orthorhombic Co2Ge (dicobalt germanide) [Pnma]; PET-OMat-S (machine-learned potential); E_f: -0.15 eV per atom
MgSn2 [C2/m]; BLYP (remark: doubtful: it includes the strain energy of another functional's geometry); E_f: 0.12 eV per atom
monoclinic AgCrSe3Sr [P21/m]; TPSS (remark: doubtful: it includes the strain energy of another functional's geometry); E_f: -0.92 eV per atom
BaIrRh2In4 [R-3m]; PBEsol; E_f: -0.31 eV per atom
Ag4SnSe5 [I4/m]; r2SCAN; E_f: -0.19 eV per atom
orthorhombic CdFHO [Pmn21]; HSE06; E_f: -1.59 eV per atom
Ca2Ir2InSn3 [Cm]; HSE06 (remark: doubtful: it includes the strain energy of another functional's geometry); E_f: -0.63 eV per atom
cubic CoGaRuZr [F-43m]; PBEsol; E_f: -0.52 eV per atom
triclinic Br18Mg3Mn2Sn [P-1]; r2SCAN; E_f: -1.14 eV per atom
monoclinic Al2GaInNP3 [Cm]; MACE-MPA-0 (machine-learned potential); E_f: -0.34 eV per atom
monoclinic InLaSe3 [P21/m]; r2SCAN; E_f: -1.45 eV per atom
orthorhombic Ge3NiRu3Zr2 [Amm2]; WC (remark: doubtful: it includes the strain energy of another functional's geometry); E_f: -0.54 eV per atom
Y2GeCl2 [R-3m]; rVV10; E_f: -1.76 eV per atom
ZnSiO3 [R3c]; LDA (remark: doubtful: it includes the strain energy of another functional's geometry); E_f: -2.64 eV per atom [lab value: ZnSiO3 (phase not stated): formation enthalpy -294.6 kcal/mol, or -2.555 eV/atom (298 K)]
orthorhombic Ga3InS8Sr2 [P222]; LDA (remark: doubtful: it includes the strain energy of another functional's geometry); E_f: -1.21 eV per atom
orthorhombic CSiV3 [Cmcm]; PET-MAD-S 1.6 (machine-learned potential); E_f: -0.64 eV per atom
Ba2SrCaTe4 [P2/m]; PET-OMat-S (machine-learned potential); E_f: -1.73 eV per atom
orthorhombic AlCuNi2 [Pmmm]; PET-OMat-S (machine-learned potential); E_f: -0.36 eV per atom [lab value: AlCuNi2 (alloy, Pm-3m): formation enthalpy -155.6 kJ/mol (high-temperature direct reaction calorimetry)]
cubic CrF6La [Fm-3m]; r2SCAN; E_f: -3.72 eV per atom
monoclinic Ba2Ga2Pd [C2/m]; PBEsol; E_f: -0.50 eV per atom
rhombohedral Cl2FrI [R-3m]; r2SCAN; E_f: -1.36 eV per atom
Ag10Te4SeS [C2]; PBEsol; E_f: 0.03 eV per atom
monoclinic Ge2Si5 [C2/m]; r2SCAN; E_f: 0.01 eV per atom
monoclinic Fe2MnNi2Pt [Pm]; HSE06 (remark: doubtful: it includes the strain energy of another functional's geometry); E_f: -0.27 eV per atom